Simulation summary

Compound & Space group & System & Theory & Remark & Theoretical electronic band gap [eV] & experiment \\
\hline
LaYAgAl (110) & P4mm & 10.1 Å film & HSE06 & - & 0.0 & - \\
Fe2Te & P-3m1 & sheet, 1 layer & HSE06+D3(BJ) & - & 0.0 & - \\
YTlSSe & P63mc & (11-20) surface, 8.0 Å film & HISS & - & 2.9 & - \\
Y$_{2}$PdSe & R$\bar{3}$m & - & HSE06 & - & 0.0 & - \\
CdGeO$_{3}$ & C2/c & - & LDA & - & 1.4 & - \\
Cu2Sn3 & P63/mmc & - & HSE06 & - & 0.0 & - \\
Ge$_{2}$SeTe & Pmc2$_{1}$ & 2D sheet, 3 layers & HSE06 & doubtful: the cells may differ in a second way, such as a distortion that only some of them made, so their differences needn't come from the stated change & 0.6 & - \\
clinopyroxene CaZnGe2O6 & C2/c & (001) surface, 5.2 Å film & HISS & - & 5.0 & - \\
CuIrS2 & C2/m & - & HLE16 & - & 0.9 & - \\
Ba$_{4}$Ca$_{8}$AlPb$_{3}$ & Cm & - & HSE06 & - & 0.0 & - \\
EuCdSn & P6$_{3}$mc & - & HISS & - & 0.0 & - \\
orthorhombic perovskite NaOsO$_{3}$ (100) & - & 5.4 Å film & HSE06 & - & 0.0 & bulk NaOsO3 (Pnma): band gap = 0.1 eV (extrapolated to 0 K, by optical conductivity) \\
CsRbAg$_{6}$Te$_{4}$ & C2/m & - & HISS & - & 2.8 & - \\
LiHg$_{2}$GaTe$_{4}$ & I$\bar{4}$2m & - & DD-r2SCANH & - & 1.3 & - \\
CoCuInBi (110) & Pmc2$_{1}$ & 9.7 Å film & PBEsol & - & 0.0 & - \\
AtBr$_{3}$ & Cmc2$_{1}$ & - & RS-DDH & - & 1.4 & - \\
GaN & - & (110) thin film, about 8 Å thick & LDA & - & 0.0 & - \\
lapieite (CuNiSbS$_{3}$) & - & (010) face, 11.1 Å film & r2SCAN+rVV10 & - & 0.3 & - \\
Sc2SiGeO7 & P21 & - & AM05 & - & 4.5 & - \\
IrCo & P-3m1 & (10-11) surface, 8.8 Å film & HSE06 & - & 0.0 & - \\
Al$_{4}$Se$_{5}$S & Cm & - & PBE0-1/3 & - & 4.1 & - \\
GeS & P3m1 & 2D sheet, 1 layer & HSEsol & - & 3.2 & GeS (Pnma): band gap = 1.6 eV (nanostructure, 60 layers, absorption edge) \\
Ag$_{6}$Cu (11$\bar{2}$0) & R$\bar{3}$ & 11.2 Å film & HSE12 & - & 0.0 & - \\
Ti3W & Cmcm & - & HSE06 & - & 0.0 & - \\